DFT results

When CrB-type NbB (Cmcm) is calculated with DFT-PBEsol, the λ is 0.231 and the electron mean free path at 300 K is 17.02 nm.
When CsCl-type TiRu is calculated with DFT-r2SCAN, the λ is 0.130 and the electron mean free path at 300 K is 37.02 nm.
We ran DFT-PBEsol on Au and found that its λ is 0.165 and its electron mean free path at 300 K is 36.16 nm. Measurements on it find an electron–phonon coupling constant of 0.13 (femtosecond pump-probe reflectivity).
We ran DFT-PBEsol on InTe-II (at a pressure of 6 GPa) and found that its λ is 0.460 and its electron mean free path at 300 K is 10.44 nm. In the lab, InTe (cubic rocksalt, Fm-3m) at ambient pressure shows an electron–phonon coupling constant of 0.63 (by McMillan's formula, specific heat with McMillan formula).
We ran DFT-PBEsol on ScAl3 (Pm-3m) (keeping the ScPt3 lattice) and found that its λ is 0.158 and its electron mean free path at 300 K is 29.27 nm.
When V (Im-3m) (ε_biax = +1% in the (001) plane) is calculated with DFT-PBEsol (remark: doubtful), the λ is 1.593. Experiment gives unstrained V (bcc, Im-3m) an electron–phonon coupling constant of 0.6.
When rock-salt HfC (Fm-3m) is calculated with DFT-r2SCAN, the λ is 0.189 and the electron mean free path at 300 K is 24.79 nm.
When 211 MAX phase Nb2AlC (biaxially strained by -4.5% in the (10-10) plane, cell otherwise fixed) is calculated with DFT-PBEsol, the λ is 0.304 and the electron mean free path at 300 K is 12.04 nm.
We ran DFT-PBEsol on A15 Nb3Os (Pm-3n) and found that its λ is 0.549 and its electron mean free path at 300 K is 4.741 nm.
When NbH2 (Fm-3m) (keeping the VH2 lattice) is calculated with DFT-r2SCAN, the λ is 0.393 and the electron mean free path at 300 K is 11.83 nm.
We ran DFT-r2SCAN on TiRu2Al (Fm-3m) (keeping the TiNi2Al lattice) and found that its λ is 0.452 and its electron mean free path at 300 K is 5.076 nm.
We ran DFT-r2SCAN on C15 CaNi2 and found that its λ is 0.223 and its electron mean free path at 300 K is 6.165 nm.